First-principles data

tetragonal W₂TeO₉ (P4/mmm, No. 123) (ε_biax = +2% in the (001) plane, all other strains zero) was studied in DFT-r2SCAN, where its average distance from each atom to its closest neighbor equals 1.911 Å, its minimum first-shell coordination distance d_min of Te equals 1.883 Å and its longest Te–neighbour distance in the first coordination sphere equals 1.934 Å.
Within DFT-PBE, tetragonal PbZrO₂Se (P4/mmm, No. 123) is found to have a heat of formation of -1.84 eV/atom.
Within HSE06@PBE, a 2D form of CaH₂O₂ (strained +1.5% along both in-plane axes) is found to have an E_vac − E_VBM of 6.37 eV.
Within DFT-PBE, monoclinic Al₂SnWO₈ (Cm, No. 8) (+3.38% shear deformation between [100] and [010]) (remark: doubtful) is found to have a directionally averaged hole effective mass (harmonic mean) of 5.162 m0.
Within HSE06@PBE, SnMgS2 (P4mm) is found to have a calculated direct band gap of 1.806 eV.
trigonal Ge₃N₄ (P31c, No. 159) (+1.5% (0001) biaxial strain) was studied in DFT (LDA), where its volume equals 12.6 Å³ per atom.
Within DFT-PBE, Na3Li3Sb2 (P3m1) is found to have a unit cell dimension a of 5.070 Å, a lattice constant c of 8.965 Å, a mass per unit volume of 2.774 g/cm³ and an average distance from each atom to its closest neighbor of 2.946 Å.
Within MACE-MPA-0 (machine-learned potential), Cu2ZnSnS4 (I-4) (-0.8% biaxial strain in the (001) plane) is found to have a volume of 20.3 Å³ per atom. In the lab, unstrained Cu2ZnSnS4 (I-4) shows a volume of 20.02 Å³/atom (293 K, diffraction).
SiSSe (P3m1) (on the lattice of GeSSe) was studied in PBE+D3(BJ), where its elastic constant C33 equals 24.40 GPa and its elastic constant C44 equals 13.37 GPa.
Within PBE+D3, tetragonal AuBr (I4₁/amd, No. 141) (at 6 GPa) is found to have a directionally averaged hole effective mass (harmonic mean) of 0.265 m0.
Within DFT-r2SCAN, hexagonal MgZn₂O₃ (P6₃mc, No. 186) (remark: doubtful: it includes the strain energy of another functional's geometry) is found to have a total energy minus that of the P3m1 configuration in which 33% of pairs are unlike of 0.147 meV/atom.
Within DFT-r2SCAN, orthorhombic Sn₂HfTiO₆ (Pmm2, No. 25) (with the lattice vectors of Ge₂HfTiO₆) is found to have a calculated electronic band gap of 1.78 eV.
Within rigid-ion Morse (force field), Mg2Zn3O5 (Imm2) (-1% uniaxial strain along [100]) is found to have an E(ε) − E(0) of 0.352 meV/atom and a σ (uniaxial, tension positive) of -0.965 GPa.
YSc4N5 (Immm) (+4.5% shear strain between [100] and [010]) was studied in DFT-r2SCAN, where its E(ε) − E(0) equals 12.47 meV/atom and its τ_shear equals 7.311 GPa.
PbSnO2 (Cmc21) (at 3 GPa) was studied in PBE+rVV10L (remark: doubtful: the k-points may have missed a band edge, or a crossing of bands), where its effective mass of electrons equals 0.23 m0.
ZrTi2N3 (I4/mmm) was studied in SevenNet-0 (machine-learned potential), where its volume equals 10.7 Å³ per atom.